Cu5Ag [Pmmm] / BEEF-vdW / mean atomic volume 13.4 Å3/atom
MgSc2Hf [Cmmm] / HSE / mean atomic volume 23.6 Å3/atom
SiSe2 [Ibam] / PET-MAD-S 1.6 (machine-learned potential) / mean atomic volume 29.0 Å3/atom
Ca2Pt2CoNiP4 [C222] / GGA-PBEsol / mean atomic volume 15.1 Å3/atom
Ga2AlPAs2 [P3m1], at 4 GPa / GGA-PBEsol / mean atomic volume 20.9 Å3/atom
FePd5 [P-62m] / SevenNet-l3i5 (machine-learned potential) / mean atomic volume 14.8 Å3/atom
Al3Ni2Pt2Co4Si [Fmm2] / GGA-PBEsol / mean atomic volume 13.6 Å3/atom
InTi2 [Cmcm], -0.75% biaxial strain in the (001) plane / HSE / mean atomic volume 18.1 Å3/atom
Hg7S2Te5 [R3m] / PET-MAD-S 1.6 (machine-learned potential) / mean atomic volume 32.8 Å3/atom
Al3NP2 [P63mc], at 5 GPa / r²SCAN / mean atomic volume 16.1 Å3/atom
CdNi [R-3m] / vdW-DF-C09 / mean atomic volume 15.0 Å3/atom; vs measured: CdNi (Fd-3m): volume 15.39 Å³/atom (diffraction)
Zn2Au2La [I4/mmm], +0.5% uniaxial strain along [001] / r²SCAN / mean atomic volume 20.9 Å3/atom
Al5PAsSb3 [R3m] / r2SCAN+rVV10 / mean atomic volume 26.0 Å3/atom
Mg2Cd2TeS3 [Cm] / HSE / mean atomic volume 26.3 Å3/atom
roquesite (copper indium sulfide) / BEEF-vdW / mean atomic volume 22.3 Å3/atom; vs measured: volume 21.04 Å³/atom (diffraction)
Hf3PtSe8 [P-3m1], +0.8% biaxial strain in the (0001) plane / rVV10 / mean atomic volume 25.2 Å3/atom
germania [Pnma] / GGA-PBEsol / mean atomic volume 10.2 Å3/atom; vs measured: GeO2 (P42/mnm): volume 9.22 Å³/atom (diffraction)
Zn2PtTi3 [P-3m1] / optB86b-vdW / mean atomic volume 15.4 Å3/atom
Al2InNAs2 [P3m1] / PBEsol+D3(BJ) / mean atomic volume 19.6 Å3/atom
SnPb2S2Te [P-3m1], +2.4% uniaxial strain along [0001] / HSE / mean atomic volume 28.5 Å3/atom
Li2Na2Cs4TeSe3 [Fmm2] / WC / mean atomic volume 32.4 Å3/atom
Pd3CdMgSi [R3m] / optB88-vdW / mean atomic volume 16.5 Å3/atom
GaPtZr [P63/mmc] / r²SCAN / mean atomic volume 17.2 Å3/atom
stannite HgCu2GeS4 [I-42m] / DFT-LDA / mean atomic volume 18.9 Å3/atom; vs measured: volume 19.84 Å³/atom (diffraction)
SnGe3O4 [P1] / r2SCAN+rVV10 / mean atomic volume 16.4 Å3/atom
AlIn4N5 [R3m] / GGA-PBEsol / mean atomic volume 14.5 Å3/atom
Ga2MgGeN4 [I-42m] / PET-MAD-S 1.6 (machine-learned potential) / mean atomic volume 11.5 Å3/atom
ilmenite-type MnGeO3 [R-3] / r²SCAN / mean atomic volume 10.4 Å3/atom; vs measured: MnGeO3 (Pbca): volume 12.07 Å³/atom (diffraction)
HfTiN2O [I4mm] / DFT-LDA / mean atomic volume 15.2 Å3/atom
RuNbZrC [P63mc] / HSE / mean atomic volume 14.4 Å3/atom
wurtzite boron phosphide [P63mc], +1% uniaxial strain along [11-20] / GFN1-xTB (tight binding) / mean atomic volume 12.1 Å3/atom; vs measured: unstrained BP (F-43m): volume 11.68 Å³/atom (diffraction)
phosphorus [R-3m], at 2 GPa / r2SCAN+D3(BJ) / mean atomic volume 22.1 Å3/atom; vs measured: P (Cmce) at ambient pressure: volume 19.03 Å³/atom (293 K, diffraction)